Simulation summary

LaCoGe3 in I4mm by LDA → cell parameter a 4.268 Å, unit-cell edge length c 9.684 Å; vs measured: a = 4.35, c = 9.868 Å (diffraction)
double perovskite Ba2MgWO6 in Fm-3m by HSEsol → formation energy -2.9 eV atom⁻¹
orthorhombic lanthanum rhodate by MS2 → cell parameter a 5.732 Å, cell parameter along the b axis 7.884 Å, unit-cell edge length c 5.494 Å; vs measured: a = 3.94 Å (perovskite type, on the paper's own axes)
vacancy-ordered double perovskite rubidium hexabromostannate by revPBE+D3 → cell parameter a 10.747 Å; vs measured: a = 10.6 Å (J1_1 (K2PtCl6 type), diffraction)
rutile NiF2 in P42/mnm by vdW-DF-cx → vL 5.91 km/s, shear sound velocity 2.78 km/s, TD 406 K; vs measured: longitudinal speed of sound 6.147 km/s (rutile, 300 K, isotropic Hill average from single-crystal elastic constants, ultrasonic pulse), transverse speed of sound 3.088 km/s (rutile, 300 K, isotropic Hill average from single-crystal elastic constants, ultrasonic pulse), Debye temperature 459 K (single crystal, from elastic constants)
AlB2-type manganese diboride by r2SCAN (remark: in its own antiferromagnetic order) → net magnetization 0.0 μB per atom; vs measured: saturation moment per atom 0.0833 μB (AlB2 type, bulk magnetic measurements)
Pt2B in P63/mmc, #194 by vdW-DF3-opt2 → formation energy -0.2 eV atom⁻¹
Ba8Sn4S15 in Pca21, #29 by RPBE → calculated band-gap energy 2.1 eV; vs measured: band gap 2.31 eV (orthorhombic)
tetraindium tritelluride in Pnnm, #58 by SCAN → cell parameter a 12.915 Å, cell parameter along the b axis 16.030 Å, unit-cell edge length c 4.443 Å; vs measured: a = 12.756, b = 15.63, c = 4.441 Å (diffraction, on the paper's own axes)
zirconium trisulfide in P21/m, #11 by r²SCAN+rVV10 → highest Γ phonon frequency (with NAC) 533 cm⁻¹
MgO in Fm-3m by HSEsol → polycrystalline shear modulus G 139 GPa, E_iso 329 GPa, Poisson's ratio of a randomly oriented polycrystal 0.184, stiffness matrix element C11 326 GPa, stiffness matrix element C12 97.4 GPa, stiffness matrix element C13 97.4 GPa; vs measured: shear modulus 128 GPa (recommended reference value G0, fully dense), Young's modulus 320 GPa (cubic), Poisson's ratio 0.18 (rock salt, 293 K), C11 286 GPa (periclase, single crystal, 298 K), C12 96.4 GPa (single crystal, 300 K, resonant ultrasound spectroscopy)
MnGeAs2 in I-42d by rVV10 → cell parameter a 5.842 Å, unit-cell edge length c 11.237 Å
α-alumina in R-3c, #167 by revPBE+D3 → optical dielectric constant 3.24; vs measured: electronic permittivity 3.1 (single crystal, 300 K)
NaYTe4O10 in P42/nbc, #133 by PBE → formation energy -1.6 eV atom⁻¹
half-Heusler hafnium nickel tin by r2SCAN → volume per atom 19 A^3/atom; vs measured: volume 18.76 Å³/atom (diffraction)
B2 ScAg by HSE06+D3 → formation energy -0.3 eV atom⁻¹; vs measured: formation enthalpy -52.5 kJ/mol, or -0.272 eV/atom
CsCl-type cesium iodide in Pm-3m, #221 by HSE06+D3 → calculated band-gap energy 5.1 eV; vs measured: band gap 6.3 eV (B2 (CsCl-type))
cubic thallium iodide by RPBE → cell parameter a 4.445 Å; vs measured: a = 4.18 Å (CsCl type)
Pb4V2O4(Se2O5)(SeO3)4 in Fdd2, #43 by r²SCAN+rVV10 → formation energy -1.4 eV atom⁻¹
CsCl-type TmCd by optB86b-vdW → polycrystalline shear modulus G 29.7 GPa, E_iso 77.7 GPa, Poisson's ratio of a randomly oriented polycrystal 0.307, stiffness matrix element C11 86.0 GPa, stiffness matrix element C12 57.7 GPa, stiffness matrix element C13 57.7 GPa
dinickel silicide in Pnma, #62 by rVV10 → incompressibility 188 GPa; vs measured: bulk modulus 147 GPa (orthorhombic Pbnm, x-ray diffraction)
Ce7Ni3 in P63mc by rev-vdW-DF2 → formation energy -0.2 eV atom⁻¹
NaAlGe in P4/nmm, #129 by optB86b-vdW → formation energy -0.2 eV atom⁻¹
CaBi2 in Cmcm, #63 by r²SCAN+rVV10 → cohesion energy 3.08 eV atom⁻¹